Simulation summary

r2SCAN+rVV10 run on NiGeSb (P21/c) finished: shear modulus = 61 GPa, Young's modulus = 154 GPa
r2SCAN run on monoclinic NbRh intermetallic (P2/m), (100) face finished: surface energy = 2.39 J/m2
r2SCAN+rVV10 run on rhombohedral Sb₃Te₂ (R3̄m) finished: volume = 31.2 Å³/atom
G0W0 from r2SCAN run on tetragonal calcium titanium oxide (Ca₃Ti₂O₇) (I4/mmm) finished: calculated band gap by G0W0 = 3.91 eV [lab value: Ca3Ti2O7 (Cmc21): band gap 3.94 eV (single crystal, 300 K, optical absorption)]
HSE06 run on triclinic copper zinc indium sulfide (CuZn₃InS₅) (P1) finished: calculated band gap = 2.22 eV
r2SCAN run on orthorhombic calcium vanadium oxide (Ca₃V₂O₇) (Cmc2₁) finished: formation energy = -3.05 eV/atom
r2SCAN run on LaCu2Sn2 (P4/nmm), (112) surface (remark: on (112), C next to La, O to Cu and La) finished: energy of CO2's fragments side by side in r2SCAN = -0.82 eV
r2SCAN run on hexagonal titanium rhenium silicide (TiReSi) (P6̄2m) finished: magnetic moment = 0.00 μB/atom